First-principles data

* B1 erbium monoarsenide: PBEsol DOS near EF (about ±0.2 eV) 8.127 states/eV per atom, ⟨vF⟩ 0.401 10⁵ m/s, spin polarisation of the electronic states near the Fermi level -95.61 %, highest spin magnetic moment among all atomic sites 2.618 μ_B
* Cu (copper): LDA DOS near EF (about ±0.2 eV) 0.286 states/eV per atom, ⟨vF⟩ 11.20 10⁵ m/s, shear modulus (VRH average) 64.07 GPa, E_VRH 172.9 GPa, single-crystal elastic constant C11 234.3 GPa, single-crystal elastic constant C12 168.9 GPa [lab value: shear modulus = 48.3 GPa (fcc), Young's modulus = 130 GPa (fcc, 298 K), C11 = 168.4 GPa (single crystal, 300 K), C12 = 119.9 GPa (fcc, single crystal, 298 K, adiabatic)]
* Li2Ag4ZnPb (R-3m), -3.6% biaxial strain in the (0001) plane: PBE DOS near EF (about ±0.2 eV) 0.291 states/eV per atom, strain energy 16.83 meV/atom, mean in-plane stress σ∥ (positive = tensile) -3.711 GPa
* NaCl-type zirconium monosulfide: r2SCAN DOS near EF (about ±0.2 eV) 0.624 states/eV per atom, ⟨vF⟩ 8.350 10⁵ m/s
* NbW2Mo (Pmmm): PBE DOS near EF (about ±0.2 eV) 0.413 states/eV per atom, ⟨vF⟩ 7.719 10⁵ m/s
* TiWAl6 (P4/mmm), -2.4% biaxial strain in (001), no Poisson relaxation: WC DOS near EF (about ±0.2 eV) 0.305 states/eV per atom
* HfTiN2 (C2/m), +0.8% biaxial strain in the (001) plane: r2SCAN DOS near EF (about ±0.2 eV) 0.401 states/eV per atom, strain energy 2.325 meV/atom, mean in-plane stress σ∥ (positive = tensile) 4.497 GPa
* ZrAs (Fm-3m), +1.5% biaxial strain in the (001) plane: PBE DOS near EF (about ±0.2 eV) 0.537 states/eV per atom, ⟨vF⟩ 6.930 10⁵ m/s, mean in-plane stress σ∥ (positive = tensile) 4.188 GPa
* WNbC2 (R-3m): PBE DOS near EF (about ±0.2 eV) 0.424 states/eV per atom, ⟨vF⟩ 6.905 10⁵ m/s
* MgCdZnSe3 (P3m1): PBEsol (remark: doubtful) DOS near EF (about ±0.2 eV) 0.071 states/eV per atom
* TaMoS2Te2 (P-6m2): PBEsol DOS near EF (about ±0.2 eV) 0.704 states/eV per atom
* Ag3Cu3SnBi (Pmm2): PBE DOS near EF (about ±0.2 eV) 0.279 states/eV per atom
* TiN (P63/mmc), on the lattice of ZrN: LDA DOS near EF (about ±0.2 eV) 0.485 states/eV per atom
* Ir2PtRuSi4 (Pm): PBEsol DOS near EF (about ±0.2 eV) 0.256 states/eV per atom
* AgSn (R-3m), on the lattice of AgAl: revPBE DOS near EF (about ±0.2 eV) 0.302 states/eV per atom
* TaC (tantalum(IV) carbide) (P-62m): vdW-DF-cx DOS near EF (about ±0.2 eV) 0.650 states/eV per atom